Simulation summary

Compound & Symmetry & System & Theory & Result & experiment \\
\hline
Al₂NiRh & P4/mmm & - & GGA-PBE & computed band gap 0.00 eV & - \\
Ca6SnBiN2 & Fm-3m & - & PET-OMat-S (machine-learned potential) & bulk modulus 55 GPa & - \\
O₃Se₃W₂ & Cmm2 & - & optB88-vdW & computed band gap 0.00 eV & - \\
Li2GaAlO4 & Pc & +2% biaxial strain in the (001) plane & GGA-PBEsol & computed band gap 3.95 eV & - \\
InAlO3 & C2/m & - & MACE-MPA-0+D3(BJ) (machine-learned potential) & volume 11.0 Å³ per atom & - \\
wolframite-type O₄ScTa & - & -1.5% (001) biaxial strain & GGA-PBE & computed band gap 4.18 eV & - \\
O₄SiTi & P2 & - & r²SCAN & volume 16.3 Å³ per atom & - \\
ordered GaSe₀.₅S₀.₅ & P6₃mc & uniaxially strained by +2% along [1-100] & PBEsol+D3 & computed smallest direct gap 0.969 eV & - \\
AlAsInP & Pmm2 & -4.5% (001) biaxial strain & GGA-PBEsol & computed smallest direct gap 1.054 eV & - \\
NiPt & P2 & uniaxially strained by +1.6% along [001] & GGA-PBE & volume 13.6 Å³ per atom & - \\
2H-BaMnO3 & P63/mmc & - & GGA-PBEsol & lattice constant a 5.662 Å; lattice constant c 4.871 Å; density 5.901 g/cm³; mean distance to the nearest neighbour 2.093 Å; shortest distance from Mn to its first shell of neighbours 1.908 Å; longest distance from Mn to its first shell of neighbours 1.908 Å & a = 5.7, c = 4.816 Å (295 K, powder X-ray diffraction); BaMnO3 (β, hexagonal, P63/mmc): density 6.11 g/cm³ (X-ray density) \\
CMoNTi & Cm & -1.2% (001) biaxial strain & GGA-PBEsol & density of states within about 0.4 eV of the Fermi level 0.376 states/eV per atom; energy relative to the unstrained cell 5.690 meV/atom; mean in-plane stress, positive in tension -7.155 GPa & - \\
beta-Ge3N4 & P63/m & - & MACE-MPA-0+D3(BJ) (machine-learned potential) & volume 12.5 Å³ per atom & - \\
TiHfSiN & R3m & - & GGA-PBEsol & energy of formation -1.19 eV per atom & - \\
TeZn & - & uniaxially strained by -1.6% along [001] & PBE0 & computed smallest direct gap 2.461 eV & unstrained TeZn (F-43m): band gap 2.39 eV (2 K) \\
ordered Si₀.₅Ge₀.₅ & R-3m & -1% (0001) biaxial strain & GGA-PBEsol & lattice constant a 3.893 Å; lattice constant c 19.30 Å; density 3.960 g/cm³; mean distance to the nearest neighbour 2.369 Å; shortest distance from Ge to its first shell of neighbours 2.391 Å; longest distance from Ge to its first shell of neighbours 2.460 Å & - \\